Computed values

Calculations on spinel Ge$_3$N$_4$ with PBE yield an energy of formation of 0.1 eV/atom. In the lab, Ge3N4 (phase not stated) shows a formation enthalpy of -15.1 kcal/mol (298 K).
Calculations on Pr3MnBi5 (P63/mcm) with PBE yield an energy of formation of -0.5 eV/atom.
With r2SCAN, we obtain for LiInO$_2$ (P4$_1$2$_1$2) (remark: doubtful: it includes the strain energy of another functional's geometry) an energy of formation of -1.9 eV/atom.
Calculations on In$_3$PAsSb (P3m1) with PBEsol yield an energy of formation of -0.1 eV/atom.
With PBE, we obtain for TiHfSi2 (Pmmm) (remark: doubtful: it includes the strain energy of another functional's geometry) an energy of formation of -0.5 eV/atom.
Calculations on CaMg$_{14}$W (P$\bar{6}$m2) with PET-OMAD-S (machine-learned potential) yield an energy of formation of 0.2 eV/atom.
With TPSS, we obtain for CoCu2 (P-3m1) (remark: doubtful: it includes the strain energy of another functional's geometry) an energy of formation of 0.1 eV/atom.
With PBE, we obtain for ordered InP$_{0.5}$Sb$_{0.5}$ (R$\bar{3}$m) an energy of formation of 0.0 eV/atom.
With optB86b-vdW, we obtain for Nb$_2$CSi (R$\bar{3}$m) (remark: doubtful: it includes the strain energy of another functional's geometry) an energy of formation of -0.5 eV/atom.
With r2SCAN, we obtain for rock-salt LiBr (Fm-3m) an energy of formation of -1.8 eV/atom. Experiment gives LiBr (Fm-3m) a formation enthalpy of -350.2 kJ/mol (298 K, thermochemical tables).
With PBE, we obtain for VNbS4 (Cmmm) (remark: doubtful: it includes the strain energy of another functional's geometry) an energy of formation of -0.8 eV/atom.
Calculations on CuCl$_2$ (P4/mmm) with r2SCAN+D3(BJ) yield an energy of formation of -0.4 eV/atom. Measurements on CuCl2 (C2/m) find a formation enthalpy of -218 kJ/mol (298 K).
Calculations on ordered MoSe$_{1.5}$Te$_{0.5}$ (Imm2) with rev-vdW-DF2 yield an energy of formation of -0.6 eV/atom.
Calculations on AgAlPCl (R3m) with LDA (remark: doubtful: it includes the strain energy of another functional's geometry) yield an energy of formation of -0.4 eV/atom.
Calculations on TaWS$_3$Se (P3m1) with r2SCAN+D3(BJ) yield an energy of formation of -1.0 eV/atom.
With RPBE, we obtain for Co3SeSn2S (R3m) (remark: doubtful: it includes the strain energy of another functional's geometry) an energy of formation of -0.2 eV/atom.
With PET-OMAD-S (machine-learned potential), we obtain for HfNb$_5$C$_3$N$_3$ (Cm) an energy of formation of -1.0 eV/atom.
Calculations on HfMoS$_3$Te (P3m1) with PBE+D3(BJ) yield an energy of formation of -0.9 eV/atom.
With r2SCAN, we obtain for YScInN3 (C2/m) (C2/m order with 71% unlike pairs) an energy of formation of -1.3 eV/atom.
Calculations on ordered Cd$_{0.5}$Zn$_{0.5}$Te (P3m1) with r2SCAN yield an energy of formation of -0.5 eV/atom.
Calculations on MgHgZnTe$_3$ (P3m1) (ordered P3m1 structure with 50% unlike-atom pairs) with AM05 (remark: doubtful: it includes the strain energy of another functional's geometry) yield an energy of formation of -0.4 eV/atom.
Calculations on CaSrHf$_2$O$_6$ (P4/mmm) with SevenNet-0 (machine-learned potential) yield an energy of formation of -3.3 eV/atom.
Calculations on Co3Ni5Si8 (Pm) with RPBE (remark: doubtful: it includes the strain energy of another functional's geometry) yield an energy of formation of -0.5 eV/atom.
With SCAN, we obtain for Zr4C3N (R-3m) (remark: doubtful: it includes the strain energy of another functional's geometry) an energy of formation of -1.3 eV/atom.